Calculations on hexagonal Cu1 Te1 (space group P6<sub>3</sub>/mmc, no. 194) with DFT (r2SCAN) yield a density of states within about 0.4 eV of the Fermi energy of 0.325 states/eV per atom.

Calculations on tetragonal Al2 Ni1 Ta1 (space group I4/mmm, no. 139) with EAM (force field) (remark: doubtful: it relaxed to a cell whose proportions differ from the given one's by over 8%; without LO-TO splitting) yield a highest phonon wavenumber at q = 0 (without LO–TO splitting) of 312 cm-1.

Calculations on rhombohedral Co1 Fe4 (space group R-3m, no. 166) ((0001)-plane biaxial strain: -2.4%) with PET-MAD-S 1.6 (machine-learned potential) yield a strain energy per atom of 23.83 meV per atom and an average in-plane stress (tensile positive) of -17.35 GPa.

Calculations on orthorhombic Bi1 Na1 O6 Ti2 (space group Cmm2, no. 35) (at p = 4 GPa) with GW (G0W0@PBE) yield a theoretical energy band gap of 3.93 eV. Experimentally, Bi1 Na1 O6 Ti2 (alloy, R3c) at ambient pressure has a band gap of 3.26 eV (diffuse reflectance).

Calculations on a sheet of WS2 (+1.5% biaxial strain in its plane) with DFT (r2SCAN) yield an EA of 4.30 eV.

Calculations on monoclinic Co4 Ru1 Si10 (space group C2/m, no. 12) (at p = 4 GPa) with DFT-PBE yield a volume of 12.9 Å³ per atom.

Calculations on hexagonal Be1 F2 (space group P6<sub>2</sub>22, no. 180) with DFT-PBEsol yield a static k value of 3.4.

With DFT-PBE, we obtain for monoclinic Cl6 Cs5 Rb1 (space group P2/m, no. 10) a volume of 36.1 Å³ per atom.

Calculations on a 2D sheet of I1 Mg1 P1 Zn1 with PW91 (remark: doubtful) yield an EA of 2.19 eV.

With DFT-PBEsol, we obtain for tetragonal C3 Hf2 W1 (space group I4/mmm, no. 139) a density of states within about 0.2 eV of the Fermi energy of 0.344 states/eV per atom.

Calculations on trigonal ordered Ti<sub>0.5</sub>Hf<sub>0.5</sub>C (space group P3m1, no. 156) with DFT-PBEsol yield a volume of 13.3 Å³ per atom.

With PET-MAD-S 1.6 (machine-learned potential), we obtain for tetragonal Bi1 Ca4 Zn1 (space group P4mm, no. 99) a single-crystal elastic constant C44 of 19.51 GPa, a Poisson's ratio ν<sub>H</sub> in the Hill approximation of 0.231, a longitudinal wave velocity of the polycrystalline aggregate of 3.697 km/s, a transverse elastic wave velocity in the polycrystal of 2.186 km/s and a Debye temperature (elastic) of 226.8 K.

Calculations on hexagonal N6 Nb5 Ta1 (space group P-62m, no. 189) ((0001)-plane biaxial strain: -0.8%) with DFT (LDA) yield a volume of 10.4 Å³ per atom.

With DFT-PBE, we obtain for In3BSb4 (space group Pm) a density of states within about 0.2 eV of the Fermi energy of 0.108 states/eV per atom.

Calculations on trigonal Cu1 Pt1 Sn2 (space group P-3m1, no. 164) with PET-OMat-S (machine-learned potential) yield an arithmetic mean of the Voigt and Reuss shear moduli of 23.02 GPa, a Young's modulus E in the Hill approximation of 64.06 GPa, a single-crystal elastic constant C11 of 114.6 GPa, a single-crystal elastic constant C12 of 93.04 GPa, a single-crystal elastic constant C13 of 75.97 GPa and a single-crystal elastic constant C33 of 170.5 GPa.

Calculations on cubic Nb<sub>3</sub>Sn with DFT-PBEsol yield a volume of 18.2 Å³ per atom. Measurements on it find a volume of 18.64 Å³/atom (diffraction).

Calculations on rhombohedral Cd3 Mn2 Te5 (space group R-3m, no. 166) (FM state) with RPBE yield a density of states within about 0.4 eV of the Fermi energy of 0.318 states/eV per atom, a DOS spin polarization near E<sub>F</sub> of 39.25 % and a maximum site-projected spin moment of 4.338 μB.

With rigid-ion Morse (force field), we obtain for rhombohedral O8 Si3 Ti1 (space group R3m, no. 160) (uniaxially strained by -1.5% along [1-100]) a volume of 17.4 Å³ per atom.

With DFT-PBEsol, we obtain for HfW2TiSi8 (space group Amm2) (on the lattice of HfZr2TiSi8) a theoretical energy band gap of 0.00 eV.

Calculations on rhombohedral C1 Hf3 N4 Nb2 (space group R-3m, no. 166) with DFT (r2SCAN) yield a density of states within about 0.2 eV of the Fermi energy of 0.331 states/eV per atom.

With DFT-PBEsol, we obtain for Ni2InAl3 (space group Fmm2) a density of states within about 0.2 eV of the Fermi energy of 0.433 states/eV per atom.

With DFT (LDA), we obtain for hexagonal ordered GaSe<sub>0.5</sub>S<sub>0.5</sub> (space group P-6m2, no. 187) (remark: without LO-TO splitting) a highest phonon wavenumber at q = 0 (without LO–TO splitting) of 351 cm-1. In experiments on GaSe0.5S0.5 (alloy, layered hexagonal, P63/mmc), the highest zone-centre phonon is 340 cm⁻¹ (Raman spectroscopy).

Calculations on Hf2GeSiO8 (space group Cmm2) (+3.6% shear strain between [001] and [100]) with DFT-PBE yield a theoretical direct band gap of 2.841 eV.

With DFT-PBE, we obtain for orthorhombic Hf3 N7 Zr4 (space group Immm, no. 71) a heat of formation of -1.76 eV per atom.

With CHGNet 0.3.0 (machine-learned potential), we obtain for hexagonal Fe1 S1 (space group P6<sub>3</sub>/mmc, no. 194) a volume of 12.1 Å³ per atom. Measurements on Fe1 S1 (P-62c) find a volume of 15.08 Å³/atom (294 K, diffraction).

Calculations on rhombohedral La1 Ni2 Si1 (space group R-3m, no. 166) with DFT-PBE yield a volume of 17.8 Å³ per atom. In experiments on La1 Ni2 Si1 (R-3m), the volume is 17.63 Å³/atom (293 K, diffraction).

With DFT-PBEsol, we obtain for tetragonal K2 Nb1 O6 V1 (space group P4/mmm, no. 123) (at p = 10 GPa) a unit-cell parameter a of 3.844 Å, a unit-cell edge length c of 7.626 Å, a density ρ of 4.687 g/cc, a mean nearest-neighbour (NN) spacing of 2.042 Å and a mean bond length between the V site and its 6 nearest neighbours of 1.893 Å.

Calculations on rutile TiO<sub>2</sub> ((001)-plane biaxial strain: -3%) with GFN1-xTB (tight binding) yield a volume of 8.9 Å³ per atom. In the lab, unstrained TiO2 (P42/mnm) shows a volume of 10.39 Å³/atom (300 K, diffraction).

Calculations on D022 TaAl<sub>3</sub> with PET-OMat-S (machine-learned potential) yield a lowest zone-centre optic mode frequency (negative when imaginary) of 167.3 cm-1.

Calculations on a 2D sheet of Mn1 S1 Se1 with DFT-PBEsol yield a density of states within about 0.2 eV of the Fermi energy of 0.435 states/eV per atom, a DOS spin polarization near E<sub>F</sub> of -37.14 % and a maximum site-projected spin moment of 2.550 μB.

With DFT-PBEsol, we obtain for tetragonal C1 N1 Nb2 Zr2 (space group P4mm, no. 99) a heat of formation of -0.73 eV per atom.

With DFT (LDA), we obtain for tetragonal Ba2 Hf1 O6 Pb1 (space group P4/mmm, no. 123) ((001)-plane biaxial strain: +3%) a volume of 15.4 Å³ per atom.